Q: What does HSE06 give for Y<sub>2</sub>CS in R-3m, no. 166?
A: The theoretical minimum direct energy gap is 0.71 eV and the theoretical band gap with SOC is 0.38 eV.

Q: What does HSE06 give for scheelite-type scandium vanadate in I4<sub>1</sub>/a, no. 88?
A: The theoretical minimum direct energy gap is 3.98 eV.
As measured, ScVO4 (I41/amd) has an optical gap of 3.49 eV (77 K, lowest band of the luminescence excitation spectrum).

Task: estimate the PBEsol result for a Hf<sub>3</sub>NiGe<sub>3</sub>(10-1) slab in C2/m, no. 12 (without spin polarization).
Answer: workfunction 3.9 eV

Q: What does r2SCAN+rVV10 give for PdTiTe2 in P21/c?
A: The layer exfoliation energy is 21.8 meV Å⁻².

Task: estimate the r2SCAN+rVV10 result for SrSiTeO<sub>6</sub> in P312, no. 149.
Answer: E<sub>form</sub> -2.4 eV per atom

Task: estimate the RPBE result for a Chevrel-phase Mo<sub>3</sub>Se<sub>4</sub>(21-31) slab.
Answer: surface energy 0.2 J/m^2

Task: estimate the r2SCAN result for Ba24Sr11TiO36 in P1.
Answer: bulk elastic modulus 75 GPa

Q: What does r2SCAN give for Hf<sub>2</sub>Ni<sub>2</sub>Sn in P4<sub>2</sub>/mnm, no. 136?
A: The magnetic moment is 0.0 μB per atom.

Task: estimate the r2SCAN+rVV10 result for CsI7 in Cmcm.
Answer: volume per atom 50 Å³ per atom

Q: What does r2SCAN+rVV10 give for ZnInAlTe<sub>4</sub> in I-4, no. 82?
A: The magnetic moment is 0.0 μB per atom.

Q: What does HSE06, as a correction to r2SCAN+U+rVV10 give for a BaPr<sub>2</sub>NiO<sub>5</sub>(010) slab in Immm, no. 71 (remark: about 0.8 eV less on a face of like energy; 4f levels left out)?
A: The ionization energy I from DFT-HSE06 is 5.97 eV and the HSE06 electron affinity of the most stable surface is 2.54 eV.

Task: estimate the PBEsol result for the (211) surface of YZrRu2 in P4/mmm.
Answer: surface energy 2.2 J/m^2

Q: What does band alignment in G0W0 (on r2SCAN's bands) give for a ZrPdSn(111) slab in F-43m, no. 216 (remark: edges about 0.4 eV deeper on a face of like energy)?
A: The G0W0 ionization potential is 4.45 eV and the electron affinity χ of the lowest-energy surface from G_0W_0 is 3.77 eV.

Q: What does the study of adsorption in HSE06 (starting from r2SCAN's structures) give for a CaPd<sub>5</sub>P<sub>2</sub>(103) slab in Immm, no. 71?
A: The ΔE_H* (HSE06) is -0.54 eV, the ΔE_S* (HSE06) is -0.932 eV and the E<sub>ads</sub>(H) − E<sub>ads</sub>(S) (HSE06) is 0.39 eV.

Q: What does PBEsol give for Ta<sub>2</sub>V<sub>3</sub>Mn in R-3m, no. 166?
A: The volume per atom is 14 Å³ per atom.

Task: estimate the r2SCAN+rVV10 result for the (100) surface of NaTiO(AsO4) in P21/c.
Answer: surface energy 0.8 J/m^2